Calculated properties

When MnCo2Al (space group Fm-3m) is calculated with LDA, the formation enthalpy is -0.33 eV/atom. Experiment gives MnCo2Al (alloy, Pm-3m) a formation enthalpy of -110.4 kJ/mol (298 K, high-temperature direct synthesis calorimetry). When tetragonal calcium ruthenium rhodium arsenide (CaRuRhAs2) (space group I-4m2) is calculated with r²SCAN, the formation enthalpy is -0.81 eV/atom. When cubic iridium aluminum silicide (Ir2AlSi) (space group Fm-3m) is calculated with rev-vdW-DF2, the formation enthalpy is -0.46 eV/atom. We ran GGA-PBEsol on orthorhombic Sr5CaAs4P2 (space group Amm2) and found that its formation enthalpy is -1.09 eV/atom. When WPt2 (space group Immm) is calculated with HSE06, the formation enthalpy is -0.41 eV/atom. When orthorhombic Li2BaGeSe2S2 (space group Fmm2) is calculated with AM05, the formation enthalpy is -1.19 eV/atom. When orthorhombic Al2NP (space group Pmn21) is calculated with MS-B86bl, the formation enthalpy is -0.73 eV/atom. We ran HSE06+D3(BJ) on Tl3Ga3S3Te2Se (space group P31m) and found that its formation enthalpy is -0.33 eV/atom. We ran HSE06 on trigonal BaMgAu2Al2 intermetallic (space group P-3m1) (remark: doubtful: it includes the strain energy of another functional's geometry) and found that its formation enthalpy is -0.58 eV/atom. We ran GGA-PBEsol on tetragonal Pd2InSn intermetallic (space group P4/mmm) and found that its formation enthalpy is -0.48 eV/atom. When monoclinic yttrium gallium copper oxide (Y2GaCu3O6) (space group C2/m) is calculated with r²SCAN, the formation enthalpy is -2.21 eV/atom. When orthorhombic CdHgSTe (space group Pmm2) is calculated with TPSS, the formation enthalpy is -0.28 eV/atom.